PbO (lead(II) oxide) in No. 62, two-dimensional structure, 2L by DFT-HSE06 => calculated smallest direct gap 3.090 eV [measured: bulk PbO (P4/nmm): smallest direct gap = 2.84 eV (300 K, optical absorption)]
pyrite-type lithium superoxide(001), d_slab = 9.6 Å by HISS => calculated smallest direct gap 2.284 eV
BeZnTe2(110) in No. 122, d_slab = 6.2 Å by DFT-HSE06 => calculated smallest direct gap 2.498 eV
CdHg2Se3 in Cc, (010) surface, 6.5 Å film by HISS => calculated smallest direct gap 1.919 eV
Ruddlesden-Popper strontium orthotitanate in No. 139 by DFT-PBEsol => calculated smallest direct gap 2.145 eV
SnSeTe in C2/m, (100) surface, 5.8 Å film by rMGGAC => calculated smallest direct gap 0.871 eV
Cd3Hg2S4Se in No. 119 by DFT-r2SCAN => calculated smallest direct gap 0.502 eV
Sn2SiGe3(100) in No. 119, film thickness: 6.3 Å, termination: H by DFT-HSE06 => calculated smallest direct gap 1.438 eV
KCN in Pmmn, (001) surface, 21.1 Å film by PBEsol+D3(BJ) => calculated smallest direct gap 4.788 eV
NaO2Br(010) in No. 14, d_slab = 5.7 Å by HISS => calculated smallest direct gap 4.511 eV
AgOF(010) in No. 12, d_slab = 7.2 Å by DFT-HSE06 (remark: doubtful) => calculated smallest direct gap 0.762 eV
Hf2PtNiSi2(11-20) in No. 160, d_slab = 4.2 Å by r²SCAN+rVV10 => calculated smallest direct gap 0.156 eV
TlI3 (thallium triiodide) in No. 62 by DFT-HSE06 => calculated smallest direct gap 2.647 eV
SrCaSn(110) in No. 216, d_slab = 13.6 Å by DFT-HSE06 => calculated smallest direct gap 0.828 eV
GeI2 (germanium diiodide) in No. 166, two-dimensional structure, 2L by rVV10 => calculated smallest direct gap 2.157 eV [measured: bulk GeI2 (P-3m1): band gap = 2.59 eV (optical measurement)]
Bi2Te2Se(010) in No. 11, d_slab = 8.7 Å by DFT (LDA) => calculated smallest direct gap 0.495 eV [measured: bulk Bi2Te2Se (R-3m): band gap = 0.29 eV (maximum of Bi2Te3-Bi2Se3 alloy series, near this composition)]